Calculations on nickel (Ni) (+1% isotropic strain within the (110) plane) with r2SCAN yield a calculated band gap of 0.00 eV. In the lab, unstrained Ni (Fm-3m) shows a band gap of 0 eV (a metal, no gap). Calculations on CuInSi₂O₆ (R3, #146) (+1% isotropic strain within the (0001) plane) with HSE06 yield a calculated band gap of 2.14 eV. With PBEsol+D3, we obtain for SnZnSe₂ (P3m1, #156) (remark: doubtful: the gap is so narrow that the bands may be crossed or inverted) a calculated band gap of 0.09 eV. With LDA, we obtain for Cs₃TaSe₃Te (Cmc2₁, #36) a calculated band gap of 2.02 eV. Calculations on K₃Mg₂F₇ (I4/mmm, #139) (-3% biaxial (001) strain at constant perpendicular cell length) with r2SCAN0 yield a calculated band gap of 10.72 eV. With rev-vdW-DF2, we obtain for VSSe (Cm, #8) (FM) a calculated band gap of 0.00 eV. With LDA (VWN), we obtain for ScPt₂Al (Fm3̄m, #225) a calculated band gap of 0.00 eV. With N12, we obtain for C6HI2N3O6 (C2) a calculated band gap of 1.68 eV. Calculations on dibromogermane (GeH₂Br₂) (C2/c, #15) with evGW0@r2SCAN yield a calculated band gap of 7.26 eV. Calculations on CSn₄ (I4₁/amd, #141) with HSEsol yield a calculated band gap of 0.00 eV. With HSE12s, we obtain for Sc₅Zn₄Al (P4/mmm, #123) a calculated band gap of 0.00 eV. Calculations on AsSe (C2/c) (at 3 GPa) with M11 (remark: doubtful: differences from other cells or methods may come from unequal k-meshes, smearings or other settings) yield a calculated band gap of 5.38 eV. Experiment gives AsSe (amorphous) at ambient pressure an optical gap of 1.55 eV (298 K, glass; edge at 15% transmission, 0.178 cm thick (absorption about 8 cm-1), optical transmission). With r2SCAN50, we obtain for AuAgF₆ (P312, #149) a calculated band gap of 3.66 eV. Calculations on Gd₂Rh₃Al (R3̄m, #166) (under an applied pressure of 5 GPa) with HSE06 yield a calculated band gap of 0.00 eV. Calculations on MnNi₃Ga₂ (P3̄m1, #164) (UUD spin structure) with AM05 yield a calculated band gap of 0.00 eV. With GW (G0W0 from r2SCAN), we obtain for TlI-type tin monosulfide a calculated band gap of 0.77 eV. In experiments on SnS (orthorhombic, Pnma), the band gap is 1.07 eV (ceramic). With HSE06, we obtain for Fe7Ni (Pmmm) (-0.75% biaxial strain in the (001) plane) a calculated band gap of 0.00 eV. Calculations on CsSnBiBr₆ (P3̄1c, #163) with HSE06 yield a calculated band gap of 3.31 eV. Calculations on RuN₃O₃Br (P6₃mc, #186) with HSE06+D3 yield a calculated band gap of 2.15 eV. Calculations on Sc₅Pt₄Sn (P4/mmm, #123) (uniaxial strain ∥ [100]: +1.6%) with MVS yield a calculated band gap of 0.00 eV. With r2SCAN+rVV10, we obtain for MgZr₂Mo (P4/mmm, #123) a calculated band gap of 0.00 eV. Calculations on MnFe₂Ni (P4/mmm, #123) (+1.6% biaxial (001) strain at constant perpendicular cell length) with HSE06 yield a calculated band gap of 0.00 eV. Calculations on HfZrVSe₆ (R3, #146) with LDA yield a calculated band gap of 0.00 eV. Calculations on HfPdHg₂ (P4/mmm, #123) with PBEsol yield a calculated band gap of 0.00 eV. With HSE06, we obtain for Nb₂MnFeIr₂Al₂ (P4̄m2, #115) (-0.75% isotropic strain within the (001) plane) a calculated band gap of 0.00 eV. With HSE06, we obtain for Hf₃NbO₈ (Cmmm, #65) (uniaxial strain ∥ [010]: +4.5%) a calculated band gap of 0.00 eV. Calculations on Pd₈TeSe (C2, #5) (-1% isotropic strain within the (001) plane) with HSE03 yield a calculated band gap of 0.00 eV. With PBEsol, we obtain for Ti4ZrSiN2 (P-6m2) a calculated band gap of 0.00 eV. With AM05, we obtain for CdZnGe₂As₄ (I4̄, #82) (uniaxial strain ∥ [001]: +0.8%) a calculated band gap of 0.00 eV. Calculations on NbSn₂PtTe₇Se (Pm, #6) (uniaxial strain ∥ [001]: -1.5%) with MS1 yield a calculated band gap of 0.00 eV. With PBEsol, we obtain for Ag₂CdSnTe₄ (I4̄2m, #121) (uniaxial strain ∥ [001]: -2%) a calculated band gap of 0.00 eV. With LDA, we obtain for MgAu₂F₁₂ (P4̄m2, #115) a calculated band gap of 1.33 eV.